Simulation summary

[SCAN] ZnTe (I-4m2), under -1.2% of biaxial strain in the (001) plane: computed widest gap near the Fermi level = 1.419 eV, computed gap between filled and empty levels = 1.419 eV; vs lab value: unstrained ZnTe (zincblende, F-43m): band gap = 2.3 eV
[MACE-MPA-0 (machine-learned potential)] rock-salt PbSe (Fm-3m), neutral Pb vacancy, 32-atom cell, Pb-rich: formation energy = 1.9 eV
[PBE0@PBE] In₂AlPAs₂ (#8): computed widest gap near the Fermi level = 2.040 eV, computed gap between filled and empty levels = 2.040 eV
[DFT (PBE)] ordered In₀.₅Al₀.₅As₀.₅Sb₀.₅ (#25): lattice constant a = 4.351 Å, lattice constant b = 4.398 Å, lattice constant c = 6.199 Å
[PW91] Si₂GeO₆ (#5) (remark: doubtful: it includes the strain energy of another functional's geometry): energy of mixing from SiO2 and GeO2 in the P3121 structure = 12.57 meV/atom
[DFT (PBEsol)] In2AlAs3 (Imm2), (010) surface, 18.9 Å film: electron affinity = 4.2 eV
[PBE+D3] CdI2 (R-3m), sheet, 2 layers: electron affinity = 3.9 eV
[DFT (PBEsol)] wurtzite CuCl (P63mc), (11-20) surface, 5.6 Å film: ionization energy = 5.5 eV
[DFT (PBEsol)] Si(111), hydrogen-terminated film, 9.4 Å thick: electron affinity = 3.6 eV
[DFT (PBEsol)] ordered PbS₀.₈Se₀.₂(112̄0) (#166), 6.3-Å-thick slab: mean distance to the nearest neighbour = 2.756 Å, distance between the film's outermost nuclei = 4.167 Å, shortest distance between two atoms = 2.646 Å
[r2SCAN+D3(BJ)] β-Ag2Te (P21/c), (001) surface, 11.6 Å film: electron affinity = 4.2 eV
[DFT (r2SCAN)] VRh2Sn (I4/mmm), (100) surface, 4.0 Å film: density of states within about 0.2 eV of the Fermi level = 0.798 states/eV per atom, spin polarisation near the Fermi level = 23.41 %, largest spin moment on one atom = 0.845 μB
[PET-MAD-S 1.6 (machine-learned potential)] WMo₆C₇ (#187): shear modulus (Hill average) = 170.5 GPa, Young's modulus (Hill average) = 428.1 GPa, elastic constant C11 = 509.4 GPa, elastic constant C12 = 158.3 GPa, elastic constant C13 = 151.1 GPa, elastic constant C33 = 705.8 GPa
[DFT (PBE)] B2 NiMn (Pm-3m), neutral Mn vacancy, 32-atom cell: mean outward shift of the defect site's first shell of neighbours = -0.014 Å, largest shift of a host atom = 0.027 Å
[PET-OMat-S (machine-learned potential)] Fe₂CoNiB₂ (#42): volume = 9 Å³ per atom
[WC] PdSi (#59): computed band gap = 0.0 eV; vs lab value: PdSi (B31, Pnma): band gap = 0 eV (a metal, no gap)
[PBE+D3(BJ)] ordered Sb₂S₁.₅Se₁.₅ (#26), freestanding sheet, 2 monolayers: cleavage energy = 0.6 J/m²
[DFT (PBE)] antiperovskite Ca₃SnO, H_O, site fraction 1/7: lattice constant a = 4.866 Å, mean distance from the doped site to its 6 nearest neighbours = 2.538 Å, change in volume per atom = 1.064 %
[AM05] CuNbO₃(100) (#12), 7.6-Å-thick slab: electron affinity = 4.3 eV
[DFT (PBE)] PdTe₂ (#164), Oᵢ⁰, 27-site supercell: density of states within about 0.4 eV of the Fermi level = 0.417 states/eV per atom
[PW91] YIn2N3 (Immm): computed smallest direct gap = 0.701 eV
[PBE0] KLaRu₂O₆ (#38), Ta_Ru, site fraction 1/6 (remark: doubtful): net spin moment of the cell = 1 μB
[HSE06@PBE] NbNO(110) (#109), 9.7-Å-thick slab: ionization energy = 7.0 eV
[DFT (PBEsol)] CO₂ (#46): computed widest gap near the Fermi level = 7.009 eV, computed gap between filled and empty levels = 7.009 eV
[BLYP] θ-Al₂O₃(001), 11.0-Å-thick slab (remark: doubtful: it includes the strain energy of another functional's geometry): surface energy = 1.5 J/m²; vs lab value: Al2O3 (phase not stated): mean surface energy = 0.905 J/m² (face)
[DFT (PBEsol)] NiCu(110) (#129), 7.0-Å-thick slab: work function = 4.8 eV
[PET-OMat-S (machine-learned potential)] Pb2STe (R-3m), (11-20) surface, 4.4 Å film: surface energy = 0.2 J/m²
[DFT (PBEsol)] HfAl (P-6m2) (remark: doubtful: it includes the strain energy of another functional's geometry): formation energy = -0.2 eV per atom; vs lab value: HfAl (Cmcm): formation enthalpy = -79.79 kJ/mol, or -0.4135 eV/atom (direct synthesis calorimetry)
[hybrid DFT (HSE06)] GeSi₁₁ (#156): computed widest gap near the Fermi level = 0.984 eV, computed gap between filled and empty levels = 0.984 eV
[DFT (PBEsol)] ordered Ba₀.₅Sr₀.₅Zr₀.₅Ti₀.₅O₃ (#216): shear modulus (Hill average) = 101.0 GPa, Young's modulus (Hill average) = 253.7 GPa, highest zone-centre vibration of the computed cell = 810.1 cm⁻¹, Poisson's ratio (Hill average) = 0.256, longitudinal speed of sound in a polycrystal = 7.299 km/s, transverse speed of sound in a polycrystal = 4.182 km/s
[DFT (PBEsol)] WGeSi (#107), Ta_W, 20% Ta substitution: lattice constant a = 3.264 Å, lattice constant c = 8.051 Å, mean distance from the doped site to its 10 nearest neighbours = 2.678 Å, change in volume per atom = 1.350 %
[Stillinger-Weber (force field)] CdHg3Te4 (P-43m): volume = 34 Å³ per atom